PBE run on Na2Te [No. 225] finished: average volume per atom = 33.4 Å³/atom; vs observed: volume = 32.60 Å³/atom (diffraction)